Pd1 S1 Te1 in Pca2_1, temperature: 300
functional: Boltzmann equation in PET-MAD (on a structure that the potential relaxed and DFT didn't)
thermal-conductivity-weighted median phonon mean free path at room temperature from the BTE with a machine-learning interatomic potential: 56.1 nm

B1 H3 Li1 in Pa-3
functional: r²SCAN
E_form: -0.35 eV per atom

Cl3 I2 Nb1 in P2_1, gap: HSE06, wavelength: 589, thickness: 500
functional: r2SCAN+rVV10 with independent particles and HSE06's gap, at 589 nm
n at 589 nm (for ħω < direct E_g): 2.57
birefringence at 589 nm (if below the direct band gap): 0.413

Mo1 N1 Na3 O3 in Cm
functional: r2SCAN+rVV10
atomic volume: 15.6 Å^3/atom
expt.: Mo1 N1 Na3 O3 (Pmn21): volume = 15.96 Å³/atom (diffraction)

Al4 Cr1 H5 O10 in Cm
functional: r2SCAN+rVV10
theoretical density: 3.39 g/cm^3
formation energy with respect to competing phases: 29 meV/atom
cohesive energy: 5.35 eV per atom

LiSn2Se3 in Immm
functional: r2SCAN+rVV10
atomic volume: 23.7 Å^3/atom

Zr4HCl4 in R3m
functional: r2SCAN+rVV10
atomic volume: 20.2 Å^3/atom

Ni1 P2 Pd1 Tb1 in I-4m2
functional: PBEsol, quasi-harmonic to first order
average linear thermal expansion coefficient at room temperature (PBEsol): 13.4 ppm/K
average linear thermal expansion coefficient from 300 to 1000 K calculated with PBEsol: 14.2 ppm/K
Grüneisen γ (PBEsol, 300 K): 2.39
thermal pressure coefficient αK_T at room temperature (PBEsol): 6.09 MPa/K